Q: What does r2SCAN0 give for the bismuth magnesium vanadium oxide BiMg2VO6 (Pnma) (remark: of the electrons alone, at long wavelengths)?
A: The refractive index is 1.86 and the birefringence is 0.128.

Q: What does vdW-DF2 give for W?
A: The longitudinal speed of sound is 4.98 km/s, the transverse speed of sound is 2.70 km/s and the Debye temperature is 349 K.
In experiments on it, the longitudinal speed of sound is 5.2 km/s (isotropic material), the transverse speed of sound is 2.89 km/s (ultrasonic) and the Debye temperature is 400 K (compiled low-temperature limit).

Task: estimate the PET-OMATPES (a learned potential that was trained on r2SCAN), at its own relaxed structure and not DFT's result for Y5Pb3 (P63/mcm).
Answer: formation energy -0.76 eV per atom
Experimentally, Y5Pb3 (P63/mcm) has a formation enthalpy of -519 kJ/mol (give or take 0.037, by direct synthesis calorimetry).

Q: What does G0W0@r2SCAN, plus r2SCAN's shift by spin-orbit coupling give for 1T-PtS2 (based on the r²SCAN-rVV10 crystal structure)?
A: The theoretical least direct gap is 1.53 eV.

Task: estimate the DFT-PBE result for orthorhombic bixbyite Mn2O3.
Answer: formation energy -1.63 eV per atom
In the lab, it shows a formation enthalpy of -958 kJ/mol (orthorhombic).

Q: What does LC-ωPBE give for YCd4O(BO3)3 (Cm) (r²SCAN-relaxed geometry)?
A: The theoretical band gap is 9.29 eV.

Q: What does optB86b-vdW give for Ag5IO6 (R-3c)?
A: The lattice constant a is 5.891 Å and the lattice constant c is 32.807 Å.
As measured, it has a = 5.937, c = 32.147 Å (diffraction).

Task: estimate the BEEF-vdW result for galena (PbS) (Fm-3m).
Answer: lattice constant a 6.059 Å
As measured, it has a = 5.908 Å (rock salt, 1.2 K, neutron powder diffraction).